DFT results

* Si (space group #206): RPBE (remark: doubtful) Vickers hardness predicted by an empirical model 8.990 GPa, polycrystalline longitudinal sound velocity 8.022 km s⁻¹, polycrystalline transverse sound velocity 4.905 km s⁻¹, θ_D from elastic constants 605.9 K [experiment: Debye temperature = 517 K (polycrystal, calorimetric, low-temperature heat capacity); Si (Fd-3m): longitudinal speed of sound = 8.43 km/s (approximate, anisotropic); Si (diamond, Fd-3m): Knoop hardness = 1150 kgf/mm², or 11.28 GPa (300 K), transverse speed of sound = 5845 m/s (298 K)]
* Sb4Se5S, sheet, +1.6% uniaxial strain in its plane, at right angles to a shortest lattice vector: DFT (PBEsol) CBM effective mass 0.25 mₑ
* CsPbBr2Cl (space group P4/mmm), -1.6% biaxial strain in the (100) plane: rSCAN theoretical direct band gap 1.784 eV [experiment: unstrained CsPbBr2Cl (alloy, Pnma): band gap = 2.59 eV]
* Bi2RuFeO6 (space group #12), at 1.5 GPa: AM05 electronic density of states near the Fermi level (within about 0.2 eV) 0.610 states/eV per atom, spin polarization P close to the Fermi level -31.39 %, maximum local spin moment 3.092 Bohr magnetons
* Ba2ZrTiO6 (space group #107), on the lattice of Pb2ZrTiO6: DFT (PBE) mean nearest-neighbour distance 2.127 angstrom, mean distance d_avg of the 4 nearest atoms from the Ba site 2.839 angstrom
* MnFe3 (space group #123), +3% biaxial strain in the (100) plane, other dimensions held: MEAM (force field) strain energy per atom 21.67 meV per atom, average in-plane stress (tensile positive) 9.099 GPa
* Pb3S2Se (space group C2/m), +4.5% shear strain between [001] and [010]: r2SCAN meta-GGA theoretical direct band gap 0.697 eV
* Cd5Zn5S2Te8 (space group #8), +2% biaxial strain in the (100) plane, other dimensions held: DFT (PBEsol) strain energy per atom 7.554 meV per atom, average in-plane stress (tensile positive) 1.995 GPa
* t-HfO2: DFT (PBEsol) theoretical direct band gap 4.735 eV [experiment: HfO2 (phase not stated): smallest direct gap = 5.9 eV]
* Pd2Co3 (space group #166), +0.8% biaxial strain in the (001) plane: DFT (PBEsol) relative change in the (001) interplanar spacing -0.506 %
* VReS2Te2 (space group #187): PBE+D3(BJ) theoretical density 8.219 g/cc, mean nearest-neighbour distance 2.535 angstrom, unit cell dimension a 3.259 angstrom, lattice parameter c 12.23 angstrom, mean distance d_avg of the 6 nearest atoms from the V site 2.366 angstrom
* SrCrGa3 (space group #11): DFT (PBE) ΔH_f -0.2 eV per atom
* cubic ZrO2 (space group Fm-3m): MS2 CBM effective mass 0.83 mₑ
* Zn3SO2 (space group #36): r2SCAN meta-GGA mean atomic volume 14 A^3/atom
* VMo2N3 (space group #187): r2SCAN meta-GGA (remark: doubtful: it includes the strain energy of another functional's geometry) ΔH_f -0.7 eV per atom
* BaMgTi2O6 (space group #25): DFT (PBEsol) (remark: doubtful: it includes the strain energy of another functional's geometry) ΔH_f -3.0 eV per atom
* θ-Ni2Si (space group #194): DFT (PBEsol) theoretical density 7.583 g/cc, mean nearest-neighbour distance 2.308 angstrom, unit cell dimension a 3.869 angstrom, lattice parameter c 4.915 angstrom, mean distance between the Ni site and its first-shell neighbors 2.497 angstrom [experiment: density = 7.91 g/cm³ (θ, hexagonal, high-temperature), a = 3.805, c = 4.89 Å (Ni2In type, high-temperature θ form)]
* B2NP (space group #8), +1.2% uniaxial strain along [001]: r²SCAN+rVV10 strain energy per atom 1.856 meV per atom, σ_uniaxial (tensile > 0) 5.329 GPa
* Ca3SiSe (space group #74): r2SCAN meta-GGA theoretical density 2.441 g/cc, mean nearest-neighbour distance 2.849 angstrom, unit cell dimension a 7.419 angstrom, cell parameter along the b axis 11.41 angstrom, lattice parameter c 7.310 angstrom, mean distance d_avg of the 6 nearest atoms from the Se site 2.880 angstrom
* TaNb6N7 (space group #187), +1.2% biaxial strain in the (0001) plane: DFT (PBE) theoretical E_gap 0.0 eV
* Ba3IrMn2O9 (space group #160): rSCAN maximum local spin moment 2.726 Bohr magnetons
* GaSe, sheet, -1.2% biaxial strain in its plane: AM05 theoretical E_gap 2.3 eV
* RuFe2Pd (space group #123), -2.4% biaxial strain in the (001) plane: r²SCAN+rVV10 (remark: doubtful) theoretical E_gap 0.0 eV
* HfPd2Te4Se2 (space group #156), +0.8% biaxial strain in the (0001) plane: PBE+D3(BJ) unit cell dimension a 3.925 angstrom, lattice parameter c 16.25 angstrom, theoretical density 8.116 g/cc, mean nearest-neighbour distance 2.696 angstrom, shortest Hf nearest-neighbour distance 2.874 angstrom, maximum first-shell Hf–neighbour separation r_max 2.883 angstrom